DFT results

Mg2Zn3O5 [I4/mmm, #139], +3% isotropic strain within the (001) plane | WC | computed direct band gap: 2.504 eV; vs experimental value: Zn0.6Mg0.4O (alloy, wurtzite, P63mc): optical gap 4.35 eV (film, 298 K, direct-gap plot, excitonic edge, barrier layer, optical transmittance)
Cr2Pt3 [I4/mmm] | r2SCAN (remark: doubtful: it relaxed to a cell whose proportions differ from the given one's by over 8%) | formation energy: -0.26 eV per atom
LaYO3 [P3m1, #156] | sX-LDA | computed bandgap: 5.25 eV
NbTaMo4 [Cmm2, #35] | SevenNet-l3i5 (machine-learned potential) | isotropic shear modulus μ (Hill approximation): 40.30 GPa | Young's modulus (Voigt–Reuss–Hill average): 114.4 GPa | isotropic Poisson ratio (VRH): 0.419 | polycrystalline longitudinal elastic wave velocity v_l: 5.125 km s⁻¹ | transverse elastic wave velocity in the polycrystal: 1.916 km s⁻¹ | Debye characteristic temperature from elastic data: 253.9 K
InAl3P3Sb [R3m, #160] | SOGGA (remark: doubtful: the gap is so narrow that the bands may be inverted) | CBM effective mass: 0.32 mₑ
WTiRu6 [P-6m2, #187] | PET-MAD-S 1.6 (machine-learned potential) (remark: without LO-TO splitting) | highest Γ-point phonon frequency: 251 cm-1
Al2BP2As [I-4m2, #119], under uniaxial strain of +1% in the [100] direction | HSE06 | computed bandgap: 1.43 eV
α-Bi2SeO5, +4.5% equibiaxial strain in (001), other strain components zero | rVV10 | strain energy per atom: 17.66 meV per atom | mean in-plane stress σ_∥ (positive = tensile): 3.121 GPa
HgZnSTe [I212121], +1.5% uniaxial strain along [001] | HSE06 | computed direct band gap: 1.147 eV
RbZnAs [P63/mmc, #194] | PBEsol (remark: doubtful: the gap is so narrow that the bands may be inverted) | CBM effective mass: 0.04 mₑ
W3Si2 [P4/mbm, #127] | LDA | formation energy: -0.03 eV per atom
YFe2GeSi [I4mm, #107], +0.75% isotropic strain within the (001) plane | mBEEF (remark: doubtful: it relaxed to a cell whose proportions differ from the given one's by over 8%) | cell volume per atom: 16.1 Å3/atom
Ti2NiAl8 [P4/mmm, #123] | HSE06 | computed bandgap: 0.00 eV
Sn4Ge7Si [P3m1], -2% biaxial strain in the (0001) plane | PBEsol (remark: without LO-TO splitting) | highest Γ-point phonon frequency: 358 cm-1
PbCdSn2Te4 [C2/m, #12] | HSE06 | computed bandgap: 0.29 eV
Ag4In3GaO8 [P-3m1, #164] | PBEsol | CBM effective mass: 0.30 mₑ
NaLi3TiS4 [P-43m, #215] | r2SCAN | formation energy: -1.52 eV per atom
IrGe [R-3m, #166] | PET-OMAD-S (machine-learned potential) | incompressibility: 181 GPa
NiZnSi [Imma] | PET-OMat-S (machine-learned potential) | incompressibility: 119 GPa
CaLiLuIn [F-43m, #216] | optB86b-vdW | elastic tensor component C44: 40.28 GPa | isotropic Poisson ratio (VRH): 0.228 | polycrystalline longitudinal elastic wave velocity v_l: 3.778 km s⁻¹ | transverse elastic wave velocity in the polycrystal: 2.242 km s⁻¹ | Debye characteristic temperature from elastic data: 251.3 K
Zn3CdO2SeS [P1, #1] | r2SCAN | formation energy: -1.13 eV per atom
ScRuCoIn [F-43m, #216] | PBEsol | cell volume per atom: 15.3 Å3/atom
Mg4Sc4ZnAg [Cmmm, #65] | r2SCAN | formation energy: -0.15 eV per atom
InTaO4 [Cmmm, #65], under uniaxial strain of +2% in the [100] direction | PBEsol | cell volume per atom: 12.6 Å3/atom; vs experimental value: unstrained InTaO4 (P2/c): volume 11.98 Å³/atom (diffraction)
BeCd3S4 [I-42m, #121], keeping the BeCd3Se4 lattice | r2SCAN (remark: without LO-TO splitting) | highest Γ-point phonon frequency: 366 cm-1
Y2Ga [I4/mmm, #139] | optPBE-vdW | cell volume per atom: 26.5 Å3/atom
In3GaAlP5 [Cm, #8], under 4 GPa | GLLB-SC | computed bandgap: 2.43 eV
TaVN2 [P31m, #157] | PBEsol | incompressibility: 309 GPa
GeC2Si5 [I-4, #82] | HSE06 | computed bandgap: 1.21 eV
HfIn3N4 [Pm-3m], +1.6% biaxial strain in the (110) plane | MACE-MPA-0 (machine-learned potential) (remark: without LO-TO splitting) | highest Γ-point phonon frequency: 405 cm-1
MgZnTe2 [P-4m2, #115] | HSE06 | computed bandgap: 2.49 eV
ScTlSSe [P-6m2, #187] | B1WC | computed direct band gap: 2.397 eV